[DFT (r2SCAN)] La2Cd3Sn3O12 in P1: theoretical band gap = 1.94 eV
[r²SCAN+D4] PoTe2O6 in P2_1/c: theoretical band gap = 2.57 eV
[r²SCAN+rVV10] RbBaInI4 in Cc: theoretical band gap = 3.19 eV
[hybrid DFT (HSE06)] CaThF6 in P321: theoretical band gap = 7.82 eV
[DFT (r2SCAN)] L12 PaIr3: theoretical band gap = 0.00 eV
[hybrid DFT (HSE06)] W2O3Br4 in C2/m: theoretical band gap = 0.00 eV
[hybrid DFT (HSE06)] Na3GeS3 in R-3: theoretical band gap = 3.29 eV
[rev-vdW-DF2] CaPb2As2 in R-3m: theoretical band gap = 0.00 eV
[DFT (r2SCAN)] Tc2RuC in P-6m2: theoretical band gap = 0.00 eV
[DFT (r2SCAN)] MnP-type NiSi: theoretical band gap = 0.00 eV; vs lab value: band gap 0 eV (a metal, no gap)
[r²SCAN+rVV10] Na3As7 in R3m: theoretical band gap = 0.41 eV
[hybrid DFT (HSE06)] LiSrAs in Pnma: theoretical band gap = 1.71 eV
[hybrid DFT (HSE06)] InBr in Cmcm: theoretical band gap = 1.48 eV; vs lab value: band gap 2.13 eV (an indirect exciton gap, at 2 K, by wavelength-modulated absorption, on a single crystal)
[r²SCAN+rVV10] Sr2PI in R-3m: theoretical band gap = 1.83 eV
[DFT (r2SCAN)] Zn2In(BO3)Cl2 in R3: theoretical band gap = 3.50 eV
[DD-RSH-CAM with spin-orbit coupling] SrCaAs2 in P-62m: theoretical band gap = 0.76 eV